First-principles data

Q: What does RPBE give for the Cu3AsTe3Se(0001) surface (R3m, no. 160) (remark: on the Cu3As side of (0001), next to As and Cu, at a higher saddle than the lowest, with the bond at 1.80 Å)?
A: The RPBE transition-state energy for O2 dissociation is 0.64 eV.

Task: estimate the DFT (r2SCAN) result for Li4NiSn4O12 (Pc, no. 7).
Answer: bulk modulus 107 GPa

Q: What does DFT (r2SCAN) give for Y7Ir6 (R-3m)?
A: The E_f is -0.87 eV atom⁻¹.

Task: estimate the DFT (r2SCAN) result for Ru2Ta3O10 (P2_1/c, no. 14).
Answer: bulk modulus 238 GPa

Q: What does r2SCAN+rVV10 give for CsTi3GaBi4 (P6/mmm, no. 191) (remark: the magnetic order is undecided)?
A: The site magnetic moment (max.) is 0.53 μB, the saturation magnetisation μ_0M_s is 0.08 T, the absolute spin polarisation at the Fermi level is 27 % and the energy of the lowest non-ferromagnetic order relative to the ferromagnetic state is 0.0 meV per magnetic atom.

Task: estimate the r2SCAN+U result for CePO4 (P6222).
Answer: V/N 15.9 Å^3/atom
When CePO4 (P21/c) is measured, the volume is 12.45 Å³/atom (diffraction).

Q: What does DFT (r2SCAN) give for the Tl2WO6(100) surface (P2/c, no. 13)?
A: The γ_surf is 0.73 J/m2.

Task: estimate the r2SCAN+rVV10 result for GaTeCl (Pnma, no. 62).
Answer: V/N 30.0 Å^3/atom
Experiment gives GaTeCl (Pnnm) a volume of 28.80 Å³/atom (diffraction).